Simulation summary

In4CuAu (space group No. 123) (+0.5% (110) biaxial strain) was studied in DFT (PBEsol) (remark: without LO-TO splitting), where its highest zone-center phonon equals 165 cm⁻¹.

I2Br (space group No. 5) was studied in vdW-DF-C09 (remark: without LO-TO splitting), where its highest zone-center phonon equals 171 cm⁻¹.

Within DFT (r2SCAN), Cu2Nb (space group No. 71) (with the lattice vectors of NbNi2) (remark: without LO-TO splitting) is found to have a highest zone-center phonon of 283 cm⁻¹.

Within PET-OMAD-S (machine-learned potential), Ag2CdGeTe2Se2 (space group C2) (-1.5% biaxial strain in the (100) plane) (remark: without LO-TO splitting) is found to have a highest zone-center phonon of 252 cm⁻¹.

AlAuYLi (space group No. 216) was studied in vdW-DF (remark: without LO-TO splitting), where its highest zone-center phonon equals 325 cm⁻¹.

Within DFT (r2SCAN), KMgZnBO3Br2 (space group R3) (remark: without LO-TO splitting) is found to have a highest zone-center phonon of 1267 cm⁻¹.

Be2LiNaSb2 (space group No. 164) (+3.6% [11-20] uniaxial strain, lateral dimensions fixed) was studied in DFT (PBEsol) (remark: without LO-TO splitting), where its highest zone-center phonon equals 465 cm⁻¹.

Pt3Cr (space group No. 221) (with the lattice vectors of CrAu3) was studied in SevenNet-l3i5 (machine-learned potential) (remark: without LO-TO splitting), where its highest zone-center phonon equals 127 cm⁻¹.

Within hybrid DFT (HSE06), Li2AlBS4 (space group I-4) (remark: without LO-TO splitting) is found to have a highest zone-center phonon of 651 cm⁻¹.

Within DFT (LDA), SnCaO3 (space group No. 161) (remark: without LO-TO splitting) is found to have a highest zone-center phonon of 700 cm⁻¹.

Within DFT (PBEsol), hexagonal diamond Si (space group No. 194) (-0.75% (0001) biaxial strain) (remark: without LO-TO splitting) is found to have a highest zone-center phonon of 510 cm⁻¹. Experiment gives unstrained Si (4-layer polytype, P63/mmc) a highest zone-centre phonon of 516 cm⁻¹ (powder, Raman at room temperature).

L10 CoPt (space group P4/mmm) was studied in DFT (r2SCAN) (remark: without LO-TO splitting), where its highest zone-center phonon equals 208 cm⁻¹.

Within DFT (r2SCAN), SrO (space group No. 136) (with the lattice vectors of BaO) (remark: without LO-TO splitting) is found to have a highest zone-center phonon of 363 cm⁻¹. In the lab, unstrained SrO (Fm-3m) shows a highest zone-centre phonon of 227 cm⁻¹ (infrared dielectric response).

ReCaF6 (space group No. 148) (+2% (11-20) biaxial strain) was studied in DFT (PBEsol) (remark: without LO-TO splitting), where its highest zone-center phonon equals 651 cm⁻¹.

Cs2Sr2PBi (space group No. 99) ((100) plane strained biaxially by +3%, remaining dimensions unchanged) was studied in DFT (r2SCAN) (remark: without LO-TO splitting), where its highest zone-center phonon equals 178 cm⁻¹.

Within DFT (PBEsol), Si4Ge3Sn (space group No. 156) (remark: without LO-TO splitting) is found to have a highest zone-center phonon of 451 cm⁻¹.

Within DFT (PBEsol), Ba2N (space group No. 129) (remark: without LO-TO splitting) is found to have a highest zone-center phonon of 495 cm⁻¹.

SnLiY2 (space group No. 123) was studied in hybrid DFT (HSE06) (remark: without LO-TO splitting), where its highest zone-center phonon equals 345 cm⁻¹.

PtCuCaSi2 (space group No. 119) was studied in hybrid DFT (HSE06) (remark: without LO-TO splitting), where its highest zone-center phonon equals 403 cm⁻¹.

Co3Si2 (space group No. 166) was studied in MACE-MPA-0 (machine-learned potential) (remark: without LO-TO splitting), where its highest zone-center phonon equals 417 cm⁻¹.

Within DFT (r2SCAN), Ca4Cu2SbAsBi2 (space group No. 8) (remark: without LO-TO splitting) is found to have a highest zone-center phonon of 241 cm⁻¹.

AlSb (space group No. 194) was studied in PET-OMat-S (machine-learned potential) (remark: doubtful: it relaxed to a cell whose proportions differ from the given one's by over 8%; without LO-TO splitting), where its highest zone-center phonon equals 203 cm⁻¹. When AlSb (F-43m) is measured, the highest zone-centre phonon is 319 cm⁻¹ (infrared reststrahlen reflectivity).

Within PET-MAD-S 1.6 (machine-learned potential), GaZnAuSe3 (space group No. 8) (remark: without LO-TO splitting) is found to have a highest zone-center phonon of 257 cm⁻¹.

RbHgAlF6 (space group P312) was studied in DFT (r2SCAN) (remark: without LO-TO splitting), where its highest zone-center phonon equals 561 cm⁻¹.

Within PET-OMat-S (machine-learned potential), IrY2Si (space group No. 38) (+2% [001] uniaxial strain) (remark: without LO-TO splitting) is found to have a highest zone-center phonon of 312 cm⁻¹.

Within MACE-MPA-0 (machine-learned potential), LuY2ScO6 (space group No. 156) (remark: without LO-TO splitting) is found to have a highest zone-center phonon of 624 cm⁻¹.

Al3RhRu4Ti2 (space group No. 99) was studied in PET-OMat-S (machine-learned potential) (remark: without LO-TO splitting), where its highest zone-center phonon equals 361 cm⁻¹.

AgZn2GaO4 (space group I-42m) was studied in DFT (PBEsol) (remark: without LO-TO splitting), where its highest zone-center phonon equals 630 cm⁻¹.

Within DFT (r2SCAN), Ga2In3P2Sb3 (space group No. 5) (-1.6% (010) biaxial strain) (remark: without LO-TO splitting) is found to have a highest zone-center phonon of 341 cm⁻¹.

Within GFN1-xTB (tight binding), Al3Ga2InP6 (space group No. 25) (remark: without LO-TO splitting) is found to have a highest zone-center phonon of 399 cm⁻¹.

Mn5Mg2Se2Te5 (space group No. 160) was studied in SevenNet-0 (machine-learned potential) (remark: not the ground state; without LO-TO splitting), where its highest zone-center phonon equals 272 cm⁻¹.

Within DFT (PBEsol), CdZn2In2O6 (space group R3m) (-3% biaxial strain in the (11-20) plane) (remark: without LO-TO splitting) is found to have a highest zone-center phonon of 684 cm⁻¹.